- BiTaO4 [P-1, triclinic], C_O center (site 2 of 8), 6.25% C: DD-RSH-CAM calculated largest eigenvalue gap in the neighborhood of the Fermi level 2.568 eV, calculated E_gap (HOMO-LUMO) 2.568 eV, net spin magnetization integrated over the cell 2 Bohr magnetons, largest single-site spin moment (m_max) 1.169 Bohr magnetons [lab value: undoped BiTaO4 (P-1): band gap = 2.77 eV (powder, UV-visible diffuse reflectance)]
- CrB-type NbB [Cmcm], Al substituting for B, 1 in 14: GGA-PBEsol electronic density of states near the Fermi level (within about 0.4 eV) 0.251 states/eV per atom
- Ga5Al3As4Sb4 [Cm, monoclinic], Vac_As^0 center (site 2 of 4), 32-atom cell, from the pure elements: r2SCAN+D4 (remark: doubtful) formation energy 3.49 eV
- Ba2RuFeO6 [Fm-3m, cubic], Os_Fe center, 1 in 4: HSE (remark: not the ground state; doubtful) net spin magnetization integrated over the cell 22 Bohr magnetons, largest single-site spin moment (m_max) 4.096 Bohr magnetons
- MgPb2Se3(10-10) slab [P-3m1, trigonal], 7.2 Å film: GGA-PBEsol ionisation energy 4.85 eV
- Ti5Ge [Cmmm, orthorhombic]: WC calculated band gap 0.00 eV
- geikielite (MgTiO3) [R-3], Si substituting for Mg, 1 in 8: GGA-PBEsol net spin magnetization integrated over the cell 2 Bohr magnetons, largest single-site spin moment (m_max) 0.216 Bohr magnetons
- L12 CrPt3, Ga_Cr center, 1 in 8: N12 electronic density of states near the Fermi level (within about 0.4 eV) 1.127 states/eV per atom, spin polarisation in the vicinity of the Fermi level 54.11 %, net spin magnetization integrated over the cell 18.56 Bohr magnetons, largest single-site spin moment (m_max) 2.614 Bohr magnetons
- HoAuPb [F-43m]: r²SCAN electronic density of states near the Fermi level (within about 0.2 eV) 2.587 states/eV per atom, mean Fermi speed 0.841 10⁵ m/s, spin polarisation in the vicinity of the Fermi level -87.00 %, largest single-site spin moment (m_max) 3.583 Bohr magnetons
- Sr3Ca4 [I4/mmm]: GGA-PBEsol electronic density of states near the Fermi level (within about 0.2 eV) 1.331 states/eV per atom, elastic modulus C11 15.36 GPa, elastic modulus C12 15.37 GPa, elastic modulus C13 13.12 GPa, elastic modulus C33 18.54 GPa, elastic modulus C44 16.16 GPa
- TlPS3(110) slab [Immm, orthorhombic], 10.2 Å film: r²SCAN calculated Eg^dir 2.180 eV
- InAl3P2As2 [P3m1], Se substituting for P (next to 1 Al and 3 In), 1 in 18: LDA (remark: doubtful: it includes the strain energy of another functional's geometry) substitution energy 0.43 eV
- GeSi5 [R32], (10-11) surface, 11.1 Å film, hydrogen-capped: GGA-PBEsol ionisation energy 4.63 eV
- Cu2C2N2TeS [Pm]: evGW0@r2SCAN calculated band gap 2.83 eV
- CaCu6O8 [Fm-3m, cubic], Cl_O center, 1 in 32: vdW-DF2 electronic density of states near the Fermi level (within about 0.4 eV) 0.522 states/eV per atom
- HfSnS4, freestanding sheet: LAK conduction band minimum below the vacuum level 5.43 eV